DFT results

[DFT (r2SCAN)] Pd₂I₃Br (space group P1̄): formation enthalpy = -0.33 eV atom⁻¹
[DFT (r2SCAN)] TiMn2B4 (space group Immm): formation enthalpy = -0.72 eV atom⁻¹
[r2SCAN+rVV10] orpiment (As₂S₃) (space group P2₁/c): formation enthalpy = -0.17 eV atom⁻¹ [experiment: formation enthalpy -85.8 kJ/mol (α, orpiment, 298.15 K)]
[DFT (r2SCAN)] FeAlN₂ (space group Pna2₁): formation enthalpy = -0.83 eV atom⁻¹
[DFT (r2SCAN)] ScIrS₃ (space group Pnma): formation enthalpy = -1.21 eV atom⁻¹
[DFT (r2SCAN)] SiC (space group P42/mnm): formation enthalpy = -0.22 eV atom⁻¹ [experiment: SiC (cubic, beta, F-43m): formation enthalpy -65.3 kJ/mol (298.15 K)]
[DFT (r2SCAN)] Ti₄NbN₃ (space group Cmcm): formation enthalpy = -1.50 eV atom⁻¹
[DFT (r2SCAN)] VO (space group P63/mmc): formation enthalpy = -2.22 eV atom⁻¹ [experiment: VO (Fm-3m): formation enthalpy -426.8 kJ/mol (298 K)]
[hybrid DFT (HSE06)] Ti₄Ge₃SiO₁₆ (space group P4̄2m): formation enthalpy = -2.52 eV atom⁻¹
[DFT (r2SCAN)] Ni2CuAl (space group I4/mmm): formation enthalpy = -0.38 eV atom⁻¹ [experiment: Ni2CuAl (alloy, Pm-3m): formation enthalpy -155.6 kJ/mol (high-temperature direct reaction calorimetry)]
[DFT (r2SCAN)] Si13As9 (space group P2/m): formation enthalpy = -0.07 eV atom⁻¹
[DFT (r2SCAN)] LiTlPbO₄ (space group Imma): formation enthalpy = -1.14 eV atom⁻¹
[DFT (r2SCAN)] Li₂CdGeS₄ (space group I4̄2m): formation enthalpy = -1.00 eV atom⁻¹
[DFT (r2SCAN)] RuGaAl (space group P4/mmm): formation enthalpy = -0.56 eV atom⁻¹
[DFT (r2SCAN)] SrPt₂AuB (space group P4mm): formation enthalpy = -0.63 eV atom⁻¹
[DFT (r2SCAN)] Sc2WO6 (space group P42/mnm): formation enthalpy = -3.20 eV atom⁻¹